Formula & Symmetry & Functional & Cell volume per atom [Å3/atom] & experiment \\
\hline
Li₂Mn₂BiAs & P4/nmm, No. 129 & r2SCAN+rVV10 & 19.8 & - \\
CoPdF₆ & R3̄, No. 148 & r2SCAN+U & 12.1 & - \\
T′-Pr₂CuO₄ & I4/mmm, No. 139 & r2SCAN meta-GGA & 14.0 & volume 13.69 Å³/atom (diffraction) \\
Cs3SeS2 & P-62m & r2SCAN+rVV10 & 40.1 & - \\
Ta₆V₂O₁₁ & P3̄m1, No. 164 & DFT (PBE) & 12.5 & - \\
BiFeO3 & Pcca & r2SCAN+rVV10 & 14.0 & BiFeO3 (R3c): volume 12.40 Å³/atom (10 K, diffraction) \\
B₃O₄Cl & Cmc2₁, No. 36 & r2SCAN meta-GGA & 15.3 & - \\
KSmP₂S₆ & P2₁, No. 4 & DFT (PBE) & 25.5 & - \\
Pb₃ZrF₁₀ & Pnma, No. 62 & PBE0 & 14.8 & Pb3ZrF10 (Cmcm): volume 14.49 Å³/atom (diffraction) \\
YRh₂B₂C & I4/mmm, No. 139 & r2SCAN meta-GGA & 12.2 & - \\
TaCoIr₆ & Fm3̄m, No. 225 & r2SCAN meta-GGA & 14.3 & - \\
spinel CoCr₂O₄ & Fd3̄m, No. 227 & r2SCAN+U+rVV10 & 10.3 & volume 10.34 Å³/atom (diffraction) \\
MnPtAs & P4/nmm & DFT (PBE) & 16.5 & - \\
geikielite (MgTiO3) & R-3 & r2SCAN meta-GGA & 10.2 & volume 10.26 Å³/atom (diffraction) \\
MnNi₂Cu & P4/mmm, No. 123 & r2SCAN meta-GGA & 11.4 & - \\
MgTiVO4 & P4122 & r2SCAN+rVV10 & 10.7 & - \\
La₂ZnPtO₆ & R3̄, No. 148 & HSE06 hybrid DFT & 12.5 & - \\
LiFe₂F₆ & P321, No. 150 & r2SCAN+U & 11.4 & LiFe2F6 (P42nm): volume 11.34 Å³/atom (diffraction) \\
RbBiTh2S6 & C2/m & HSE06+D3 & 30.7 & - \\
Sc₂MgGeSi & Cmmm, No. 65 & DFT (PBE) & 19.1 & - \\
ZrPd₂Zn & P6₃/mmc, No. 194 & r2SCAN meta-GGA & 17.0 & - \\
Gd₂SnS₅ & Pbam, No. 55 & r2SCAN+rVV10 & 20.9 & volume 20.85 Å³/atom (293 K, diffraction) \\
Fe₃Te & P4/nmm, No. 129 & r2SCAN+rVV10 & 17.9 & - \\
NiV3S6 & C2/m & r2SCAN meta-GGA & 17.2 & - \\